First-principles data

When trigonal Te [P3221] is calculated with PBE+D2, the mean atomic volume is 32 Å³ per atom. In experiments on Te (P3221), the volume is 33.94 Å³/atom (diffraction).